Simulation summary

1. corundum-type V2O3 (space group R-3c), (10-11) surface, 6.0 Å film: hybrid DFT (HSE06) calculated E_g 1.01 eV [experimental value: bulk V2O3 (monoclinic, antiferromagnetic insulator, C2/c): band gap = 0.75 eV (single crystal, optical conductivity)]
2. tantalum nickel silicide (TaNiSi) (space group P-62m), (10-10) face, 15.9 Å thick film: hybrid DFT (HSE06) calculated E_g 0.00 eV
3. ordered Zn0.5Cd0.5S0.25Se0.25Te0.5 (space group P-4): hybrid DFT (HSE06) calculated E_g 1.90 eV
4. AuSn intermetallic (space group Pnma), (001) face, 8.3 Å thick film: DFT (r2SCAN) calculated E_g 0.00 eV [experimental value: bulk AuSn (B8_1, P63/mmc): band gap = 0 eV (a metal, no gap)]
5. La2IrRh2Hg intermetallic (space group C2/m): hybrid DFT (HSE06) calculated E_g 0.00 eV
6. YRh2B2C (100) surface (space group I4/mmm), 3.7 Å thick film: HISS+SOC calculated E_g 0.00 eV
7. NbRh intermetallic (space group P21/m), (010) face, 13.6 Å thick film: optPBE-vdW calculated E_g 0.00 eV [experimental value: bulk NbRh (L1_0, P4/mmm): band gap = 0 eV (a metal, no gap)]
8. HBiSe2O6 (space group Cmc21), isolated sheet, layer count 1: rVV10 calculated E_g 3.55 eV
9. BaSrZnAl intermetallic (space group R3m): HSE12 calculated E_g 0.00 eV
10. CaSnGeP2 (space group R3m): hybrid DFT (HSE06) calculated E_g 0.31 eV
11. ordered Mg0.5Zn0.5Se (010) surface (space group Pmc21), 14.2 Å thick film: hybrid DFT (HSE06) calculated E_g 3.07 eV
12. lanthanum ruthenium palladium silicide (LaRuPdSi2) (space group I-4m2), (100) face, 10.3 Å thick film: vdW-DF2 calculated E_g 0.00 eV
13. gadolinium bismuth oxide (Gd2BiO2) (space group Fmmm): DFT (PBEsol) calculated E_g 0.00 eV
14. Nb2CoIrPb2 intermetallic (space group P-4m2): HISS calculated E_g 1.12 eV
15. Cs2CdAsH (010) surface (space group P21/m), 6.7 Å thick film: TASK (remark: doubtful) calculated E_g 1.63 eV
16. ordered Ta0.5Nb2.5Co2Cu (space group I4/mmm): HSE12s calculated E_g 0.00 eV
17. bismuth antimonide (Bi5Sb7) (space group Cm), (010) face, 13.2 Å thick film: hybrid DFT (HSE06) (remark: doubtful: the cells may differ in a second way, such as a distortion that only some of them made, so their differences needn't come from the stated change) calculated E_g 0.19 eV
18. ordered LaCu2As1.5P0.5 (space group Amm2): DFT (PBEsol) calculated E_g 0.00 eV
19. PdZn5 intermetallic (space group Amm2), (010) face, 4.2 Å thick film: hybrid DFT (HSE06) calculated E_g 0.00 eV
20. MnPd4 intermetallic (space group I4/m), (110) face, 12.9 Å thick film: hybrid DFT (HSE06) (remark: not the ground state) calculated E_g 0.00 eV
21. Sr2Cu intermetallic (space group C2/m), (010) face, 8.6 Å thick film: hybrid DFT (HSE06) calculated E_g 0.00 eV
22. scandium nickel aluminum germanide (Sc2NiAl4Ge2) (space group I4/mmm), (101) face, 7.8 Å thick film: DFT (PBEsol) calculated E_g 0.00 eV
23. rhenium iron phosphide (ReFeP) (space group Pnma), (010) face, 5.6 Å thick film: DFT (r2SCAN) calculated E_g 0.00 eV
24. ordered Li2TlAlSe0.5S3.5 (space group P1): B1WC calculated E_g 2.95 eV